Simulation summary

With r²SCAN, we obtain for B3AlP3As (space group Pmm2) a V/N of 14.1 Å^3/atom.
With rev-vdW-DF2, we obtain for CoCl2 (space group P-3m1) a V/N of 19.8 Å^3/atom. In the lab, CoCl2 (R-3m) shows a volume of 21.09 Å³/atom (diffraction).
With r²SCAN, we obtain for MoNiAg$_{2}$Al$_{6}$ (space group No. 38) a V/N of 14.9 Å^3/atom.
With CHGNet 0.3.0+D3(BJ) (machine-learned potential), we obtain for SrTiN$_{2}$O$_{8}$ (space group No. 15) a V/N of 11.5 Å^3/atom.
With r²SCAN+D3(BJ), we obtain for Hg$_{2}$ZnSeTe$_{2}$ (space group No. 156) (at 2 gigapascals) a V/N of 29.4 Å^3/atom.
With PBEsol, we obtain for In5Al2N3As4 (space group R3m) a V/N of 20.8 Å^3/atom.
Calculations on rutile titanium dioxide with MACE-MPA-0 (machine-learned potential) yield a V/N of 10.7 Å^3/atom. Measurements on it find a volume of 10.41 Å³/atom (diffraction).
With rev-vdW-DF2, we obtain for Pb3CdSe4 (space group Amm2) (at 1 GPa) a V/N of 26.9 Å^3/atom.